Computed values

In the lab, KCl (Fm-3m) shows an ionisation energy of 8.6 eV (slow-electron absorption). At the PBE+D3(BJ) level, the (001) surface of rock-salt KCl [Fm-3m] (12.5 Å film) shows a valence band maximum below the vacuum level of 6.22 eV.

According to DFT-PBEsol, the (10-10) facet of hexagonal H4NF (3.8 Å thick) has a valence band maximum below the vacuum level of 6.46 eV.

According to DFT-PBEsol, the (11-20) facet of Ge3Si [P3m1, #156] (11.8 Å layer with hydrogen surface passivation) has a valence band maximum below the vacuum level of 4.38 eV.

At the DFT-r2SCAN level, the (10-10) surface of ScGaN2 [R-3m] (4.5 Å film) shows a valence band maximum below the vacuum level of 3.02 eV.

According to DFT-PBEsol, the (11-20) facet of HgZnSSe [P3m1, #156] (4.0 Å thick) has a valence band maximum below the vacuum level of 5.76 eV.

According to DFT-r2SCAN, the (11-20) facet of Al2PAs [R3m, #160] (11.8 Å thick) has a valence band maximum below the vacuum level of 5.79 eV.

At the DFT (LDA) level, a two-dimensional crystal of AlN shows a valence band maximum below the vacuum level of 5.58 eV.

Experiment gives Na3Sb (P63/mmc) an ionisation energy of 3.1 eV (film, effective photoemission threshold of photocathode). According to PBE+D3, the (0001) facet of hexagonal Na3Sb [P6_3/mmc, #194] (9.5 Å thick) has a valence band maximum below the vacuum level of 2.39 eV.

At the DFT-HSE06 level, a sheet of Bi4Te3Se3 shows a valence band maximum below the vacuum level of 6.05 eV.

According to DFT-PBEsol, the (010) facet of SnGeSTe [Cm, #8] (4.2 Å thick) has a valence band maximum below the vacuum level of 4.90 eV.

According to DFT-PBE, a neutral S vacancy defect in a sheet of MoS2 (36 atoms/cell) has a valence band maximum below the vacuum level of 5.80 eV.

Measurements on AlAs (F-43m) find an ionisation energy of 6 eV. At the PW91 level, the (110) surface of zinc-blende AlAs [F-43m] (8.1 Å film) shows a valence band maximum below the vacuum level of 5.41 eV.

At the DFT-r2SCAN level, a sheet of HfSSe [P3m1] (1 layer) (remark: doubtful) shows a valence band maximum below the vacuum level of 6.01 eV.

According to r²SCAN+D3(BJ), the (101) facet of tetragonal BaZn2As2 (3.9 Å thick) has a valence band maximum below the vacuum level of 4.09 eV.

According to LAK, the (100) surface of KGaF4 [I-4m2] (7.4 Å film) has a valence band maximum below the vacuum level of 9.12 eV.

According to optB88-vdW, the (110) facet of LiGaS2 [I-42d, #122] (8.0 Å thick) has a valence band maximum below the vacuum level of 6.40 eV.